Simulation summary

DFT-PBEsol run on CsErZnSe3 (Cmcm) finished: cell volume per atom = 29 Å3/atom; vs measured: volume = 29.45 Å³/atom (153 K, diffraction)
revPBE run on NdGaO3 (neodymium gallium oxide) (Pnma) (remark: the highest of several in any direction) finished: ω_LO(Γ) = 583 1/cm
revTPSS run on B2 caesium bromide finished: lattice parameter a = 4.329 Å; vs measured: a = 4.29 Å (cubic CsCl type, quoted experimental value)
optB86b-vdW run on S4Sc2Zn (Fd-3m) finished: formation energy from the elements = -1.7 eV per atom
rev-vdW-DF2 run on α-Cr2Zr finished: net spin moment = 0.0 Bohr magnetons per atom
revPBE run on RTP (RTP) finished: cell volume per atom = 15 Å3/atom; vs measured: volume = 14.00 Å³/atom (diffraction)
PBE0 run on cubic gallium monoarsenide finished: formation energy from the elements = -0.5 eV per atom; vs measured: formation enthalpy = -71 kJ/mol, or -0.368 eV/atom (298 K)
BEEF-vdW run on GaPd (P2_13) finished: cell volume per atom = 16 Å3/atom; vs measured: volume = 14.68 Å³/atom (295 K, diffraction)